Q: What does HSE06 give for Cs₅AuSe₂ (Cm, #8)?
A: The volume is 50.8 Å³ per atom.

Task: estimate the PBE result for LiCo₂SnO₆ (C2/m, #12).
Answer: total magnetic moment per atom 0.10 μB per atom

Task: estimate the PBE result for RhBe4B (R3m).
Answer: volume 8.2 Å³ per atom

Q: What does r2SCAN give for CeNiAs (P63/mmc)?
A: The maximum local magnetic moment is 0.98 Bohr magnetons, the saturation magnetization is 0.20 T, the magnitude of the spin polarisation of the Fermi-level density of states is 86 % and the energy advantage of parallel spin alignment over the best alternative arrangement is 4 meV per magnetic atom.

Q: What does r2SCAN give for Heusler Ni2ZrIn (Fm-3m)?
A: The incompressibility is 154 GPa.

Task: estimate the r2SCAN+rVV10 result for LuAuO₂ (P6₃/mmc, #194).
Answer: density 10.87 g cm⁻³, ΔE vs. competing phases 86 meV/atom and cohesive energy 5.97 eV per atom

Task: estimate the r2SCAN result for LiEu₂In (Fm3̄m, #225).
Answer: formation energy -0.34 eV per atom

Task: estimate the r2SCAN result for PdSn (P-6m2).
Answer: formation energy -0.36 eV per atom

Q: What does r2SCAN give for ScRhGa (Pnma, #62)?
A: The density is 7.19 g cm⁻³, the ΔE vs. competing phases is 19 meV/atom, the cohesive energy is 5.03 eV per atom and the density of states at the Fermi energy is 0.53 per eV per atom.

Q: What does r2SCAN+U give for TlFeF₆ (R3̄, #148)?
A: The volume is 13.9 Å³ per atom.

Task: estimate the r2SCAN+rVV10 result for Po₂S (R3m, #160).
Answer: density 7.89 g cm⁻³, ΔE vs. competing phases 11 meV/atom and cohesive energy 2.66 eV per atom

Task: estimate the r2SCAN+U result for iron oxyhydroxide (FeO(OH)) (P2₁/c, #14).
Answer: volume 8.3 Å³ per atom
In experiments on FeO(OH) (Cmc21), the volume is 9.31 Å³/atom (diffraction).

Task: estimate the RPBE result for NbCoAs (Pnma) (compare: mixture).
Answer: V_RPBE 14.34 Å³ per atom, RPBE enthalpy of formation ΔH_f at 0 K -0.458 eV per atom and RPBE max. site moment 0.00 Bohr magnetons

Task: estimate the r2SCAN result for Li4Cr2H13 (P1).
Answer: formation energy -0.15 eV per atom

Task: estimate the r2SCAN+U result for Na₃Bi₃V₂O₁₀ (Amm2, #38) (remark: the magnetic order is undecided).
Answer: maximum local magnetic moment 0.73 Bohr magnetons, saturation magnetization 0.08 T and energy advantage of parallel spin alignment over the best alternative arrangement 0.0 meV per magnetic atom

Task: estimate the r2SCAN result for YTaO4 (Cmc21) (no spin).
Answer: formation energy -3.47 eV per atom
Experiment gives YTaO4 (M' monoclinic, P2/c) a formation enthalpy of -2067 kJ/mol (powder, 298 K, oxide melt solution calorimetry with literature oxide enthalpies).